Computed values

crystal  space group  case  theory  remark  result  expt.
LaHfNO2  Pmma, no. 51  -  MACE-MPA-0+D3(BJ) (machine-learned potential)  -  average volume per atom 13.9 Å3/atom  -
mercury selenide  R3m, no. 160  at the lattice parameters of CdSe  r²SCAN  -  K_0 57 GPa  unstrained HgSe (F-43m): bulk modulus 53.8 GPa
TaV2Mo3  I4/mmm, no. 139  at the lattice parameters of TaNb2Mo3  HSE  -  density of electronic states g(E) within roughly 0.4 eV on either side of the Fermi level 0.795 states/eV per atom  -
CaSbO3  R-3, no. 148  shear strain of +4.5% between the [11-20] and [0001] directions  HSE  doubtful: the result may have an error that comes from the set-up or the analysis  photon energy at which the absorption coefficient reaches 10 μm⁻¹ 3.164 eV  -
AlGaS2Se  Cmc2_1, no. 36  -  rev-vdW-DF2  -  photon energy at which the absorption coefficient reaches 10 μm⁻¹ 3.039 eV; reflectivity R(λ = 589 nm) 25.62 %; index of refraction at 589 nm 3.050; extinction coefficient κ (λ = 589 nm) 0.000; index of refraction at 193 nm 2.577; extinction coefficient κ (λ = 193 nm) 2.293  -
Cu2ZnGaTe4  C2, no. 5  -  MACE-MPA-0 (machine-learned potential)  -  energy relative to the I-42m ordering -1.461 meV per atom  -
Li2MgSnTe4  I-4, no. 82  -  TASK  -  hole effective mass m_h* harmonically averaged over directions 0.569 m0  -
Y4IrNi3  I4/mmm  -  SevenNet-l3i5 (machine-learned potential)  -  elastic constant C44 17.33 GPa; Poisson's ratio (Voigt–Reuss–Hill average) 0.380; longitudinal sound speed in the polycrystalline material 3.993 km/s; transverse sound velocity v_t of the polycrystalline aggregate 1.759 km/s; θ_D from elastic constants 218.5 K  -
Ga5Al3As8  R3m  -0.5% uniaxial strain along [11-20]  r²SCAN  -  average volume per atom 22.7 Å3/atom  -
Ti2MnIr2NiAl2  P-4m2, no. 115  -  BLYP  doubtful: it includes the strain energy of another functional's geometry  heat of formation -0.82 eV atom⁻¹  -
Ag2Al2S2TeSe  P1  P1 order with 58% unlike pairs  r²SCAN  -  ΔE relative to the P1 ordered structure (67% unlike pairs) 74.36 meV per atom  -
Mn2Rh3As  P-3m1, no. 164  at the lattice parameters of Mn2Rh3Sb  r²SCAN  -  net magnetic moment μ 1.67 μB/atom  -
Sc4TiMnNi6  P-3m1  -  r²SCAN  -  density of electronic states g(E) within roughly 0.4 eV on either side of the Fermi level 0.764 states/eV per atom; spin polarization P close to the Fermi level -5.42 %; maximum site-projected spin moment 3.531 Bohr magnetons  -
MnHgCl2  C2/m, no. 12  -  PBEsol+DMFT  -  highest long-lived on-site d-electron moment in the paramagnetic (PM) phase 4.856 Bohr magnetons; maximum equal-time d-shell moment 4.870 Bohr magnetons  -
ScNi6Zn  P-6m2, no. 187  -  r²SCAN  -  average volume per atom 11.8 Å3/atom  -
Pb2STe  R3m, no. 160  38% unlike-species pairs, R3m ordering  HSE  -  calculated bandgap energy 0.92 eV  -
simple cubic bismuth  -  -  GGA-PBEsol  -  average volume per atom 33.5 Å3/atom  Bi (R-3m): volume 34.99 Å³/atom (4 K, diffraction)
Cd8Al  I4/mmm  -  r²SCAN  -  average volume per atom 21.2 Å3/atom  -
MoN  Pnma  -  HSE  -  calculated bandgap energy 0.00 eV  MoN (hexagonal, ordered, P63mc): band gap 0 eV (a metal, no gap)
VCu8  I4/mmm, no. 139  at the lattice parameters of VRh8  HSE  -  density of electronic states g(E) within roughly 0.2 eV on either side of the Fermi level 0.285 states/eV per atom; spin polarization P close to the Fermi level 1.14 %; maximum site-projected spin moment 2.763 Bohr magnetons  -
Fe6InSb  P4/mmm, no. 123  -  PET-OMat-S (machine-learned potential)  -  Hill shear modulus 56.20 GPa; Young's modulus (Voigt–Reuss–Hill average) 145.6 GPa; elastic constant C11 158.6 GPa; elastic constant C12 102.5 GPa; elastic constant C13 96.08 GPa; elastic constant C33 159.2 GPa  -
Mo3WTi2C6  P-3m1, no. 164  -  GGA-PBEsol  -  density of electronic states g(E) within roughly 0.4 eV on either side of the Fermi level 0.449 states/eV per atom; Hill shear modulus 173.9 GPa; Young's modulus (Voigt–Reuss–Hill average) 444.4 GPa; elastic constant C11 558.4 GPa; elastic constant C12 174.4 GPa; elastic constant C13 257.8 GPa  -
MnFeCo6  Cmmm, no. 65  -  LDA  -  calculated bandgap energy 0.00 eV  -
Co3Ni3Ge2Si4  Pm, no. 6  -  MACE-MPA-0 (machine-learned potential)  -  average volume per atom 11.9 Å3/atom  -
SrNiGa6  P4/mmm  -  MACE-MPA-0 (machine-learned potential)  -  softest optical mode frequency at q = 0 (negative if unstable) 52.22 cm^-1  -
Re4Fe7RhSi4  P-43m, no. 215  -  LDA  doubtful: it includes the strain energy of another functional's geometry  heat of formation -0.11 eV atom⁻¹  -
carbon disulfide  P4_2/mnm, no. 136  -  optPBE-vdW  -  calculated lowest direct bandgap 2.875 eV  -
Ta3W3Mo2  Immm, no. 71  uniaxial strain ∥ [001]: +2.4%  HSE  -  calculated bandgap energy 0.00 eV  -
Sr5CaO6  C2/m, no. 12  biaxial ε_∥ = -3%, (010) plane  rigid-ion Morse (force field)  -  strain energy E_s 14.80 meV per atom; average in-plane stress (tensile positive) -5.020 GPa  -
MnNi4  I4/m  -  MACE-MPA-0 (machine-learned potential)  -  average volume per atom 11.3 Å3/atom  -
CdZn5S6  R3, no. 146  uniaxial strain ∥ [11-20]: +1.5%  SOGGA  -  electron band mass 0.16 m0  -
FeNi2Au  R-3m, no. 166  biaxial ε_∥ = +1.5%, (0001) plane  OFR2  -  density of electronic states g(E) within roughly 0.2 eV on either side of the Fermi level 0.951 states/eV per atom; average band velocity magnitude at E_F 3.304 10⁵ m/s; spin polarization P close to the Fermi level -67.32 %; maximum site-projected spin moment 2.948 Bohr magnetons  -